First-principles data

* monoclinic Zn2Au2LaMg (C2/m, no. 12): r²SCAN+SOC density of states within about 0.4 eV of the Fermi level 0.545 states/eV per atom
* rhombohedral TlAsTe2 (11-20) surface (R3m, no. 160), slab thickness = 10.4 Å: HSE03 calculated smallest direct gap 1.272 eV
* hexagonal ZrS2 (zirconium disulphide) (P63mc, no. 186), chlorine replacing sulfur (site 1 of 2), 1-in-16 replacement: rVV10 substitution energy -0.31 eV
* Ni6InPdSn3Sb (Pmm2): HSE06 volume 16.4 Å³ per atom
* Cu3AsS2Se2 (Fmm2), P substituting for As, 1 in 4: SG4 density of states within about 0.4 eV of the Fermi level 0.286 states/eV per atom
* tetragonal InBaP (100) surface (P4/nmm, no. 129), slab thickness = 11.3 Å: HSE06 calculated band gap 0.00 eV
* trigonal Bi2TiZr6 (P31m, no. 157), neutral zirconium on the bismuth site, 27-atom cell, chemical potentials of the pure elements: LDA (remark: doubtful: it includes the strain energy of another functional's geometry) formation energy 2.40 eV
* orthorhombic SnPdZr (Pnma, no. 62): MACE-MPA-0 (machine-learned potential) (remark: doubtful: it relaxed to a cell whose proportions differ from the given one's by over 8%) formation energy -0.72 eV per atom
* rhombohedral Ta3ZrC4 (R-3m, no. 166): LDA density of states within about 0.4 eV of the Fermi level 0.300 states/eV per atom
* AgZn2AlSe4 (I-42m), Ni substituting for Al, 1 in 5: GGA-PBEsol substitution energy 2.73 eV
* monoclinic Mo5S3Se7 (Cm, no. 8), 2D sheet, number of layers: 1: LDA hole mass (harmonic mean over directions) 0.603 m_e
* trigonal AlIn2PAs2 (P3m1, no. 156), neutral phosphorus vacancy (next to 3 Al and 1 In), cell size N_atoms = 48: AM05 (remark: doubtful: the moment doesn't fit the electron count, so bands are partly filled on this k-mesh) net spin moment of the cell 0.778 μB, largest spin moment on one atom 0.038 μB
* monoclinic TiZrHfTe6 (Cm, no. 8): optPBE-vdW (remark: doubtful: it includes the strain energy of another functional's geometry) formation energy -0.81 eV per atom
* AuRhFe2, (100)-oriented film, approximately 8 Å in thickness, {110}-oriented in the parent tetragonal frame, silver in place of the outermost gold: r²SCAN density of states within about 0.2 eV of the Fermi level 0.710 states/eV per atom, spin polarisation near the Fermi level -65.24 %, largest spin moment on one atom 3.259 μB
* tetragonal Zn4Ag4Au5 (110) surface (I4/m, no. 87), slab thickness = 7.1 Å: GGA-PBEsol work function 4.06 eV
* monoclinic HgSn2MgTe4 (P2/m, no. 10), neutral lithium at an interstitial site, cell size N_atoms = 32: vdW-DF3-opt1 density of states within about 0.4 eV of the Fermi level 0.303 states/eV per atom
* rhombohedral Sb4Te3 (R-3m, no. 166): rVV10 lattice constant a 4.405 Å, lattice constant c 84.54 Å [experimental value: a = 4.275, c = 83.564 Å (293 K, diffraction)]
* rhombohedral AlPSe3 (R3, no. 146): HSE06+D3(BJ) mean electron effective mass 0.30 electron masses
* SrMgPd2Ga (I-4m2), (100) surface, 8.4 Å film: HISS+SOC work function 3.57 eV
* trigonal Hf2CN4 (P-3m1, no. 164): SevenNet-0 (machine-learned potential) volume 12.3 Å³ per atom
* trigonal Ni2Rh7 (10-10) surface (P-31m, no. 162), slab thickness = 7.9 Å: vdW-DF-C09 density of states within about 0.2 eV of the Fermi level 1.862 states/eV per atom, spin polarisation near the Fermi level -2.91 %, largest spin moment on one atom 0.539 μB
* trigonal W2NaRb3O8 (P-3m1, no. 164), chlorine replacing oxygen (2-fold site), 1-in-24 replacement: GGA-PBEsol substitution energy 3.02 eV
* hexagonal Fe (elemental iron) (P6/mmm, no. 191), (11-20) face, slab thickness = 9.5 Å: r²SCAN net magnetic moment 2.85 μB per atom
* trigonal PtSeTe (P3m1, no. 156): rev-vdW-DF2 density of states within about 0.4 eV of the Fermi level 0.357 states/eV per atom